Calculated properties

Compound  Symmetry  experiment  Method  Shear modulus [GPa]  Young's modulus [GPa]  Poisson ratio  Density [g/cm³]  Hydrostatic bulk modulus [GPa]  Universal anisotropy index
Ta₂Ir₂AlSb  I-42d  -  r²SCAN  87.5  229  0.31  13.1  199  0.09
Ca₄NiCu₃  Pmm2  -  r²SCAN  21.8  55.7  0.28  3.69  41.4  0.26
LaNiPt₄  P6/mmm  -  r²SCAN  76.3  201  0.32  15.2  185  0.04
SrRh₂O₄  Pmmn  -  r²SCAN  51.9  138  0.33  6.33  135  1.0
Cu5MgO8  F-43m  -  r²SCAN  65.8  176  0.34  5.55  180  0.25
anti-ThCr2Si2-type La₂BiO₂  -  -  r²SCAN  31.3  80.7  0.29  7.27  63.2  0.38
YTa₃O₉  P2₁/m  -  r²SCAN  93.0  231  0.24  8.01  149  0.83
BiFe₂ScO₆  R3  -  r2SCAN+U  70.4  184  0.31  6.57  156  0.22
CePt₃B  P4mm  bulk modulus = 155 GPa (synchrotron powder XRD in a diamond anvil cell with He)  r²SCAN  65.3  175  0.34  14.9  177  0.36
Rb₂Co₃S₄  Ibam  -  r²SCAN  18.8  47.7  0.26  3.85  33.6  0.11
Ge(SO₃)₂  P2₁/c  -  r²SCAN  33.6  81.0  0.21  3.29  36.1  5.9
Ca₂SiB₂O₇  P-42₁m  -  r²SCAN  94.3  235  0.25  3.31  154  0.15
Sr₅Si₇  P-62m  -  r²SCAN  31.0  78.0  0.26  3.45  53.3  0.26
Fe₂NbSi  Fm-3m  -  r²SCAN  105  268  0.27  7.71  197  0.03
Rb2AgLuF6  I4/m  -  r²SCAN  7.1  20.2  0.43  5.22  44.5  3.3
MgRh2P2  I4/mmm  -  r²SCAN  54.3  147  0.35  6.56  167  0.47